DFT results

Within vdW-DF2, cubic BaSnO3 (Pm-3m) (+0.5% uniaxial strain along [111]) is found to have a lowest q = 0 optical phonon frequency ν_opt (minus sign if imaginary) of 99.26 cm-1.

Within PBE, ordered Si0.5Ge0.5 (P-3m1) (biaxially strained by +3% in the (0001) plane) is found to have a lowest q = 0 optical phonon frequency ν_opt (minus sign if imaginary) of 48.58 cm-1.

PbLaLiP2 (Pmmm) was studied in PET-OMAD-S (machine-learned potential), where its lowest q = 0 optical phonon frequency ν_opt (minus sign if imaginary) equals -54.36 cm-1.

Within PBEsol, hcp Cu (P63/mmc) is found to have a lowest q = 0 optical phonon frequency ν_opt (minus sign if imaginary) of 110.3 cm-1.

Ta3Nb2VN6 (P3) was studied in MACE-MPA-0 (machine-learned potential), where its lowest q = 0 optical phonon frequency ν_opt (minus sign if imaginary) equals 83.85 cm-1.

Within PBE, antifluorite magnesium stannide (Fm-3m) (under 2 GPa pressure) is found to have a lowest q = 0 optical phonon frequency ν_opt (minus sign if imaginary) of 198.3 cm-1.

Within PET-OMat-S (machine-learned potential), SnAgNi2 (Fm-3m) is found to have a lowest q = 0 optical phonon frequency ν_opt (minus sign if imaginary) of 139.0 cm-1.

ordered In0.25Ga0.75As0.5Sb0.5 (P3m1) was studied in r2SCAN, where its lowest q = 0 optical phonon frequency ν_opt (minus sign if imaginary) equals 32.86 cm-1.

HgMg2SeTe2 (I-4m2) (biaxially strained by +2.4% in the (001) plane) was studied in PBEsol, where its lowest q = 0 optical phonon frequency ν_opt (minus sign if imaginary) equals 30.53 cm-1.

Within PBEsol, cubic double perovskite BYNO (biaxially strained by +1% in the (111) plane) is found to have a lowest q = 0 optical phonon frequency ν_opt (minus sign if imaginary) of -92.31 cm-1.

Within rigid-ion Morse (force field), BaTiO3 (Amm2) (-2.4% biaxial strain in the (100) plane) (remark: doubtful) is found to have a lowest q = 0 optical phonon frequency ν_opt (minus sign if imaginary) of 195.5 cm-1.

As measured, ThGeO4 (I41/amd) has a refractive index of 1.954 (at 589 nm, along c, polarizing microscope). zircon-type thorium germanate was studied in PBEsol, where its lowest q = 0 optical phonon frequency ν_opt (minus sign if imaginary) equals 101.0 cm-1, its mean electronic dielectric constant ε_∞ equals 4.043, its long-wavelength refractive index n_∞ averaged over polarisation directions equals 2.011 and its optical birefringence (extraordinary minus ordinary) equals 0.083.

ScLa (P4/mmm) (biaxially strained by +1% in the (001) plane) was studied in PBEsol, where its lowest q = 0 optical phonon frequency ν_opt (minus sign if imaginary) equals 159.5 cm-1.

Within PBEsol, ordered BaAl0.25Ga0.75SiH (P3m1) (same cell size and shape as Sr4AlGa3Si4H4) is found to have a lowest q = 0 optical phonon frequency ν_opt (minus sign if imaginary) of 96.42 cm-1.

Within PET-OMAD-S (machine-learned potential), CuLiSb (P63mc) is found to have a lowest q = 0 optical phonon frequency ν_opt (minus sign if imaginary) of 64.80 cm-1.

MgCd3S4 (Amm2) was studied in PBE, where its lowest q = 0 optical phonon frequency ν_opt (minus sign if imaginary) equals 42.37 cm-1, its mean electronic dielectric constant ε_∞ equals 5.504 and its long-wavelength refractive index n_∞ averaged over polarisation directions equals 2.346.

1T-platinum diselenide was studied in PBE+D3(BJ), where its lowest q = 0 optical phonon frequency ν_opt (minus sign if imaginary) equals 159.5 cm-1.

CPb9 (I-4) was studied in SevenNet-l3i5 (machine-learned potential) (remark: doubtful: it relaxed to a cell whose proportions differ from the given one's by over 8%), where its lowest q = 0 optical phonon frequency ν_opt (minus sign if imaginary) equals 11.32 cm-1.

Within LDA, an atomically thin sheet of SnTiSSe3 is found to have a lowest q = 0 optical phonon frequency ν_opt (minus sign if imaginary) of 57.70 cm-1.

Within SevenNet-0 (machine-learned potential), HfZr2N3 (C2/m) is found to have a lowest q = 0 optical phonon frequency ν_opt (minus sign if imaginary) of 88.51 cm-1.

rutile germanium dioxide ([100]–[001] shear strain: +6.75%) was studied in rigid-ion Morse (force field), where its lowest q = 0 optical phonon frequency ν_opt (minus sign if imaginary) equals 195.2 cm-1.

Within PBEsol, Sn (P63/mmc) is found to have a lowest q = 0 optical phonon frequency ν_opt (minus sign if imaginary) of 26.56 cm-1.

Within PBEsol, HgSnSeTe (Pmm2) is found to have a lowest q = 0 optical phonon frequency ν_opt (minus sign if imaginary) of 31.90 cm-1.

Within PET-MAD-S 1.6 (machine-learned potential), GaBP2 (P3m1) is found to have a lowest q = 0 optical phonon frequency ν_opt (minus sign if imaginary) of 134.4 cm-1.